{"compound": "SbTeI", "space_group": "C2/m, no. 12", "method": "PBE+D3", "formation energy [eV per atom]": -0.22, "lab value": "formation enthalpy -55.9 kJ/mol (at 298 K, by electromotive force measurements)"}
{"compound": "GaNb4S8", "space_group": "F-43m", "method": "HSEsol", "lattice constant a [Å]": 9.893, "lab value": "a = 10.02 Å (X-ray diffraction)"}
{"compound": "gamma-CuI", "space_group": "F-43m", "method": "r2SCAN0", "formation energy [eV per atom]": -0.44, "lab value": "formation enthalpy -67.8 kJ/mol (marshite, 298 K)"}
{"compound": "ReO3-type ScF3", "method": "r2SCAN meta-GGA", "bulk modulus [GPa]": 101, "lab value": "bulk modulus 60 GPa (powder, high-pressure diffraction in silicone oil)"}
{"compound": "zircon-type NdVO4", "method": "SCAN", "remark": "4f levels left out", "computed least direct gap [eV]": 3.38, "lab value": "optical gap 3.72 eV (zircon, single crystal, 298 K, UV-vis absorption)"}
{"compound": "CaTaO2N", "space_group": "Pmc21, no. 26", "system": "r2SCAN-optimized structure", "method": "PBE0", "computed least direct gap [eV]": 3.45, "lab value": "CaTaO2N (perovskite, Pnma): optical gap 2.4 eV (powder, 298 K, diffuse reflectance onset)"}
{"compound": "BaMn2Sb2", "space_group": "I4/mmm, no. 139", "method": "r2SCAN meta-GGA", "longitudinal speed of sound [km/s]": 3.40, "transverse speed of sound [km/s]": 1.88, "Debye temperature [K]": 203, "lab value": "Debye temperature 207 K (tetragonal ThCr2Si2-type, calorimetric, PPMS calorimetry)"}
{"compound": "α-As2Te3", "space_group": "C2/m, no. 12", "method": "DFT (PBE)", "lattice constant a [Å]": 15.006, "lattice constant b [Å]": 4.070, "lattice constant c [Å]": 10.154, "cell angle β [degrees]": 95.67, "lab value": "a = 14.337, b = 4.015, c = 9.887 Å (powder diffraction, on the paper's own axes)"}
{"compound": "Na3MoO4Cl", "space_group": "P4/nmm, no. 129", "system": "r2SCAN-optimized structure", "method": "G0W0 from r2SCAN", "computed least direct gap [eV]": 7.59}
{"compound": "CuSiO3·H2O", "space_group": "R-3, no. 148", "method": "PBE0", "elastic constant C33 [GPa]": 177, "elastic constant C44 [GPa]": 45.6, "elastic constant C66 [GPa]": 43.7}
{"compound": "CaF2", "space_group": "Fm-3m, no. 225", "method": "r2SCAN meta-GGA", "formation energy [eV per atom]": -4.25, "lab value": "formation enthalpy -1228 kJ/mol, or -4.2425 eV/atom (fluorite, 298.15 K)"}
{"compound": "Ce3Ga3Ge2O10S3", "space_group": "P-62c, no. 190", "method": "r2SCANh", "spin moment of Ce [μB]": 0.94}
{"compound": "La10OSe14", "space_group": "I41/acd", "method": "r2SCAN+D3", "formation energy [eV per atom]": -2.48}
{"compound": "orthorhombic ZnSb", "method": "B3LYP", "volume [Å³ per atom]": 26.3, "lab value": "volume 24.41 Å³/atom (diffraction)"}
{"compound": "half-Heusler LaPdBi", "method": "vdW-DF-cx", "formation energy [eV per atom]": -0.97}
{"compound": "chalcopyrite ZnGeP2", "method": "r2SCAN, at 300 K with vibrations", "volume [Å³ per atom]": 20.1, "lab value": "volume 20.05 Å³/atom (diffraction)"}
{"compound": "orthorhombic YF3", "space_group": "Pnma", "method": "revTPSS", "volume [Å³ per atom]": 12.1, "lab value": "volume 11.95 Å³/atom (diffraction)"}
{"compound": "chalcopyrite AgGaS2", "space_group": "I-42d", "method": "rev-vdW-DF2", "volume [Å³ per atom]": 21.7, "lab value": "volume 21.15 Å³/atom (diffraction)"}
{"compound": "Nb3Ir", "space_group": "Pm-3n", "method": "revPBE", "net magnetic moment [μB per atom]": 0.00}
{"compound": "alpha-CsCl", "space_group": "Pm-3m", "system": "on the r2SCAN+rVV10 structure", "method": "evGW0", "computed least direct gap [eV]": 8.74, "lab value": "band gap 8.3 eV"}
{"compound": "scheelite-type HfGeO4", "method": "rVV10", "bulk modulus [GPa]": 214, "lab value": "bulk modulus 242 GPa"}
{"compound": "Ba4Ag3Ge20", "space_group": "Pm-3n", "method": "BLYP", "formation energy [eV per atom]": -0.24}
{"compound": "Hf2Au", "space_group": "I4/mmm, no. 139", "method": "HSE06 hybrid DFT", "formation energy [eV per atom]": -0.45}
{"compound": "clinopyroxene LiCrGe2O6", "space_group": "P21/c, no. 14", "method": "r2SCAN+rVV10", "bulk modulus [GPa]": 115}
{"compound": "ThSi2", "space_group": "P6/mmm", "method": "HSE06 hybrid DFT", "formation energy [eV per atom]": -0.65, "lab value": "formation enthalpy -174.1 kJ/mol (hexagonal, 298 K)"}
{"compound": "NaYbP2S6", "space_group": "P-1, no. 2", "method": "BEEF-vdW", "spin moment of Yb [μB]": 0.47}
{"compound": "BaLa2ZnO5", "space_group": "I4/mcm", "method": "r2SCAN+D4", "static dielectric constant": 29.9, "lab value": "static permittivity 20.3 (polycrystal, microwave dielectric measurement)"}
{"compound": "Pr2Te4O11", "space_group": "C2/c, no. 15", "method": "LAK", "formation energy [eV per atom]": -2.02}
{"compound": "Ti2Ga", "space_group": "P63/mmc, no. 194", "method": "DFT (PBEsol)", "spin moment of Ti [μB]": 0.00}
{"compound": "calcite-type ZnCO3", "method": "DFT (PBEsol)", "computed band gap [eV]": 3.66}
{"compound": "A15 Nb3Ge", "method": "AM05", "longitudinal speed of sound [km/s]": 5.65, "transverse speed of sound [km/s]": 2.79, "Debye temperature [K]": 366, "lab value": "longitudinal speed of sound 5.78 km/s (300 K), transverse speed of sound 2.9 km/s (300 K), Debye temperature 302 K (calorimetric, low-temperature specific heat)"}
{"compound": "filled skutterudite PrRu4P12", "method": "rev-vdW-DF2", "lattice constant a [Å]": 8.089, "lab value": "a = 8.042 Å (filled skutterudite)"}